With LDA, we obtain for monoclinic titanium platinum sulfide TiPtS<sub>4</sub> in P2/m (remark: doubtful: it includes the strain energy of another functional's geometry) an energy of formation of -0.9 eV/atom.
With PBEsol, we obtain for orthorhombic magnesium cadmium zinc selenide Mg<sub>2</sub>CdZn<sub>2</sub>Se<sub>5</sub> in Imm2 a volume of 25 Å³/atom.
With PBEsol, we obtain for L12 YIn<sub>3</sub> (remark: doubtful) a mean Fermi velocity of 6.496 10⁵ m/s.
With PBEsol, we obtain for cubic intermetallic PtBi in Pm-3m a bulk modulus of 131 GPa.
Calculations on rhombohedral B12 C2 Ga1 in R-3m (-2.4% uniaxial strain along [0001]) with PBEsol yield a volume of 8 Å³/atom.
With r2SCAN, we obtain for cubic BaFeO<sub>3</sub> in Pm-3m (-0.5% biaxial strain in the (001) plane) a net moment of 0.8 μB/atom. When unstrained BaFeO3 (cubic perovskite, Pm-3m) is measured, the saturation moment per atom is 0.7 μB (powder, in a saturating field, magnetisation).
Calculations on orthorhombic titanium oxide TiO<sub>2</sub> in Pnma (+0.75% shear strain between [100] and [010]) with r2SCAN (remark: without LO-TO splitting) yield a top optical phonon of 1018 cm-1. When unstrained TiO2 (rutile, P42/mnm) is measured, the highest zone-centre phonon is 826 cm⁻¹ (B2g, highest Raman-active mode).
Calculations on orthorhombic cobalt palladium indium antimonide Co<sub>3</sub>Pd<sub>3</sub>In<sub>2</sub>Sb<sub>2</sub> in Pmm2 with PET-OMat-S (machine-learned potential) yield a shear modulus (Hill average) of 30.79 GPa and a Young's modulus (Hill average) of 84.39 GPa.
Calculations on rhombohedral Ge1 Ru4 Si3 in R3 (-4.5% biaxial strain in the (0001) plane, other dimensions held) with vdW-DF2 (remark: doubtful: the gap is so narrow that the bands may be crossed or inverted) yield a theoretical band gap of 0.0 eV.
Calculations on orthorhombic silver tantalum niobium sulfide Ag<sub>2</sub>TaNbS<sub>6</sub> in Pmc2<sub>1</sub> with MACE-MPA-0 (machine-learned potential) yield a shear modulus (Hill average) of 11.89 GPa and a Young's modulus (Hill average) of 30.30 GPa.
Calculations on InAlN2 in P3m1 (P3m1 order with 12% unlike pairs) with LDA (VWN) (remark: doubtful: the gap is so narrow that the bands may be crossed or inverted) yield a theoretical band gap of 0.0 eV. In experiments on Al0.5In0.5N (alloy, wurtzite, P63mc), the optical gap is 2.56 eV (film, sputtered on sapphire, degenerate n-type 10^20-10^21 cm-3, Burstein-Moss shifted).
Calculations on tetragonal Ge1 O4 Sn1 in P-42<sub>1</sub>m (+2.25% shear strain between [100] and [001]) with PBEsol yield a theoretical smallest direct gap of 0.948 eV.
With PET-OMAD-S+D3(BJ) (machine-learned potential), we obtain for alpha-quartz SiO<sub>2</sub> in P3<sub>2</sub>21 (-1.2% biaxial strain in the (0001) plane) a volume of 12 Å³/atom. Experiment gives unstrained SiO2 (P3221) a volume of 12.56 Å³/atom (diffraction).
Calculations on Zn8S5Se3 in P3m1 (-2% uniaxial strain along [1-100]) with r2SCAN yield a hole mass (harmonic mean over directions) of 0.451 m_e, an energy relative to the unstrained cell of 2.503 meV/atom and a uniaxial stress, positive in tension of -1.856 GPa.
With PET-OMAD-S (machine-learned potential), we obtain for cubic perovskite SrNbO<sub>3</sub> (-1.5% uniaxial strain along [110], other dimensions held) (remark: without LO-TO splitting) a top optical phonon of 646 cm-1.
Calculations on NaBiS2 in R-3m (+1.5% biaxial strain in the (0001) plane) with LDA yield an energy relative to the unstrained cell of 3.145 meV/atom and a mean in-plane stress, positive in tension of 1.436 GPa.
With PBE+D3(BJ), we obtain for B6N5As in Amm2 a volume of 10 Å³/atom.
With PBE, we obtain for rock-salt ZrC a volume of 13 Å³/atom. When it is measured, the volume is 12.98 Å³/atom (298 K, diffraction).
With PBEsol, we obtain for a 2D form of As1 Se4 V1 (on the lattice of AsNbSe4) (remark: doubtful) a work function of 5.3 eV.
With r²SCAN+D3(BJ)-ATM, we obtain for trigonal cesium palladium carbide Cs<sub>2</sub>PdC<sub>2</sub> in P-3m1 a shear modulus (Hill average) of 12.66 GPa, a Young's modulus (Hill average) of 33.65 GPa, an elastic constant C11 of 34.87 GPa, an elastic constant C12 of 19.02 GPa and an elastic constant C13 of 10.44 GPa.
Calculations on Ga4PAs3 in Amm2 with LDA yield a mean electron mass of 0.05 m_e. Measurements on GaP0.25As0.75 (alloy, F-43m) find an electron mass of 0.15 m_e (5.7e+18 carriers per cm³, 300 K, n-type, reflectivity and Faraday rotation).
With PBEsol, we obtain for tetragonal indium aluminum hafnium oxide InAlHf<sub>2</sub>O<sub>6</sub> in P4/mmm a density of states within about 0.2 eV of the Fermi level of 0.072 states/eV per atom.
Calculations on tetragonal rubidium indium zirconium oxide RbInZr<sub>2</sub>O<sub>6</sub> in I-42m (at 4 GPa) with MACE-MPA-0+D3(BJ) (machine-learned potential) yield a lowest optical phonon at the zone centre (negative if imaginary) of -140.3 cm⁻¹.
Calculations on trigonal Hf2 S3 Te1 in P3m1 with PBE yield a density of states within about 0.2 eV of the Fermi level of 0.375 states/eV per atom.
With HSE06@PBE, we obtain for monoclinic C1 Ge2 O6 in C2 (+1.6% biaxial strain in the (001) plane, other dimensions held) a theoretical smallest direct gap of 5.656 eV.
With PET-MAD-S 1.6 (machine-learned potential), we obtain for geikielite (MgTiO3) in R-3 (at 10 GPa) a volume of 10 Å³/atom. In the lab, MgTiO3 (R-3) at ambient pressure shows a volume of 10.25 Å³/atom (diffraction).
Calculations on hexagonal tin beryllium sulfide SnBeS<sub>2</sub> in P-6m2 with rVV10 (remark: without LO-TO splitting) yield a top optical phonon of 623 cm-1.
Calculations on Sb2O3 in Fd-3m (+0.5% biaxial strain in the (001) plane) with r²SCAN+D3(BJ) yield an energy relative to the unstrained cell of 0.017 meV/atom and a mean in-plane stress, positive in tension of 0.265 GPa.
With PBE, we obtain for CoFePtNi in Pmmm an energy of formation of -0.2 eV/atom.
With PBE+D3, we obtain for zinc-blende GaAs in F-43m a bulk modulus of 67 GPa. Experimentally, it has a bulk modulus of 75.5 GPa (zincblende, 300 K).
Calculations on Na2TaOsO6 in R-3 with PBEsol yield a density of states within about 0.2 eV of the Fermi level of 0.426 states/eV per atom.
With PBE, we obtain for rhombohedral scandium gallium aluminum oxide ScGaAl<sub>2</sub>O<sub>6</sub> in R3 (+4.5% biaxial strain in the (0001) plane, other dimensions held) a mean distance to the nearest neighbour of 1.981 Å, a shortest distance from Ga to its first shell of neighbours of 1.994 Å and a longest distance from Ga to its first shell of neighbours of 2.258 Å.